Compound	Space group	System	Method	Remark	Largest local magnetic moment (spin contribution) [μ_B]	lab value
NbSe4V	P2/m, #10	isolated sheet, 1L	PBE+D3(BJ)	-	0.989	-
ErO4Ta	I-4m2, #119	(1 0 0)-oriented surface, thickness t = 4.0 Å	GGA-PBEsol	-	2.851	-
BaO6SbSrV	Pm, #6	-	HSEsol	-	0.521	-
Cl3Cr	-	isolated sheet	GGA-PBEsol	-	2.631	-
Al12CIn6N17	Cm, #8	-	GGA-PBEsol	-	0.286	-
zircon O4TbV	-	-	MS2	-	5.837	-
O6Si2Ti	C222, #21	Nb substitutional on Ti, 1 out of 4	GGA-PBEsol	doubtful	0.334	-
CdCl2-type Cl2Co	-	isolated sheet, 1L	DFT-LDA	-	2.452	-
CrNbO4	I-4m2, #119	(1 0 0)-oriented surface, thickness t = 7.7 Å	HSE	-	2.876	-
S4SnV	C2/m, #12	isolated sheet, thickness of 2 layers	r2SCAN+D3(BJ)	-	1.074	-
cubic Cl6K2Re	-	-	r²SCAN	not the ground state	2.497	ordered moment 2.7 μB (for Re, neutron diffraction)
CuCrS2	R3m	-	LAK	-	3.082	ordered moment 2.37 μB (for Cr, by neutron diffraction)
AlTe4V	P2/m, #10	isolated sheet, 1L	PBE+D3(BJ)	doubtful	1.373	-
GdN	-	film with its surfaces parallel to the (001) planes, approximately 12 Å thick, with Y on the outermost Gd sites	DFT-LDA	-	6.808	-
Cr2MnS4	I41/amd, #141	-	SCAN	-	4.148	Cr2MnS4 (Fd-3m): ordered moment 4.7 μB (for Mn, at 4.2 K, by neutron diffraction)
InSb	P3m1	neutral In vacancy, 36-atom cell	HSE	-	0.066	-
BiO6Ru2Ti	R3, #146	-	WC	-	0.002	-
B2 CoFe	-	-	WC	-	2.765	ordered moment 2.9 μB (for Fe)
Cl9Cr2Rb3	P63/mmc, #194	-	LAK	-	2.915	-
CoMnO5Sr2	P4/mmm, #123	-	WC	-	2.894	-
Sr2NiTeO6	I4/m	-	GGA-PBE	not the ground state	1.551	-
Mg12Zn12S11ClSe12	P3m1	-	GGA-PBEsol	doubtful	0.000	-
BiFe2O6Ti	R3, #146	-	WC	not the ground state	3.802	-
Heusler Co2FeGe	Fm-3m, #225	(1 1 0)-oriented surface, thickness t = 6.1 Å	GGA-PBE	-	2.910	-